dicobalt boride (I4/mcm), +1% strain along the [110] axis, no transverse cell relaxation by HSE12s (remark: doubtful: it relaxed to a cell whose proportions differ from the given one's by over 8%) -> electronic density of states near the Fermi level (within about 0.2 eV) 0.292 states/eV per atom, spin polarization near the Fermi level -55.05 %, max. atomic spin moment ms 2.339 μ_B, energy relative to the unstrained structure 73.81 meV atom⁻¹, uniaxial stress (tension positive) -7.248 GPa; vs measured: unstrained Co2B (tetragonal CuAl2-type, I4/mcm): ordered moment 0.8 μB (for Co)
YSc2InC (P4/mmm) by DFT (PBEsol) (remark: without LO-TO splitting) -> highest-frequency Γ mode without LO–TO splitting 450 cm^-1
C₂₆H₁₂S₈ (P1̄), under 2 GPa pressure by rVV10 -> unit-cell parameter a 5.833 Å, unit-cell edge length b 12.85 Å, lattice constant c 14.88 Å, theoretical density 1.848 g/cc, mean NN distance 1.292 Å, shortest S–X distance (X in the first shell) 1.716 Å; vs measured: C26H12S8 (P-1): a = 6.033, b = 13.627, c = 15.26 Å (single crystal, 113 K, single-crystal X-ray diffraction, on the paper's own axes)
Sr₂Ca₂AsBiO (I4mm), +1.5% (110) biaxial strain by DFT (PBEsol) -> median energy of optical transitions 3.369 eV, energy relative to the unstrained structure 3.750 meV atom⁻¹, mean biaxial stress (tension positive) 1.573 GPa
NaLaIn₂I₆ (R3) by LDA+U -> direction-averaged hole mass mh (harmonic mean) 1.100 m_e
ScHI₂ (R3m), +1.5% shear deformation between [11̄00] and [0001] by HSE06+D3 -> mean NN distance 2.576 Å, shortest I–X distance (X in the first shell) 2.965 Å, distance from I to its farthest first-shell neighbor 2.968 Å
Fe₂CoMn₃ (P2/m), -0.5% (010) biaxial strain by DFT (PBEsol) -> volume per atom 10 Å3/atom
KMgBiCl6 (P312), at 3 GPa by hybrid DFT (HSE06) -> calculated Eg (direct) 5.034 eV, direction-averaged hole mass mh (harmonic mean) 2.595 m_e